Calculated properties

1. C18H10Cl2 (P-1), at 2 GPa: TASK mh* (harmonic average over directions) 2.500 m_0
2. FePSe (P2₁/c), +0.75% [001] uniaxial strain: GAM (remark: doubtful: the gap is so narrow that the bands may be inverted) mh* (harmonic average over directions) 0.926 m_0
3. C12H14Cl4N4O2Pt (P-1), at 1.5 GPa: r²SCAN+D3(BJ) (remark: doubtful) mh* (harmonic average over directions) 4.489 m_0
4. Rb₃NaAu₂P₂ (Pm): PBEsol+D3(BJ) mh* (harmonic average over directions) 1.249 m_0
5. Rb₂CaF₂I₂ (I4/mmm): DFT-r2SCAN mh* (harmonic average over directions) 1.062 m_0, Hill shear modulus 13.72 GPa, Hill-averaged Young's modulus 33.73 GPa, c11 49.30 GPa, c12 27.40 GPa
6. Pb4Cd2O4BrCl3 (P1): rVV10 mh* (harmonic average over directions) 1.266 m_0
7. NaTaO3 (Pm-3m), on the lattice of NaUO3: HISS (remark: doubtful) mh* (harmonic average over directions) 1.568 m_0
8. chalcopyrite copper gallium sulfide, -1% [110] uniaxial strain: DFT-r2SCAN mh* (harmonic average over directions) 0.466 m_0, elastic strain energy 0.663 meV atom⁻¹, uniaxial stress (+ tensile, − compressive) -1.052 GPa [lab value: unstrained CuGaS2 (I-42d): hole mass = 0.69 m_e (single crystal, Hall-effect analysis)]
9. Bi₂Ge₂O₇ (Fd3̄m), +2.4% [001] uniaxial strain: DFT-r2SCAN mh* (harmonic average over directions) 2.502 m_0, elastic strain energy 4.811 meV atom⁻¹, uniaxial stress (+ tensile, − compressive) 5.580 GPa
10. layered perovskite strontium pyroniobate (Cmc2₁), -3% [100] uniaxial strain: DFT-PBEsol mh* (harmonic average over directions) 1.994 m_0, elastic strain energy 8.851 meV atom⁻¹, uniaxial stress (+ tensile, − compressive) -6.361 GPa
11. Al₂B₃P₄As (R3m): SCAN mh* (harmonic average over directions) 0.404 m_0
12. MnZn₃Te₂Se₂ (Cmm2): vdW-DF-cx (remark: not the ground state) mh* (harmonic average over directions) 0.278 m_0, maximum local spin moment 3.978 μ_B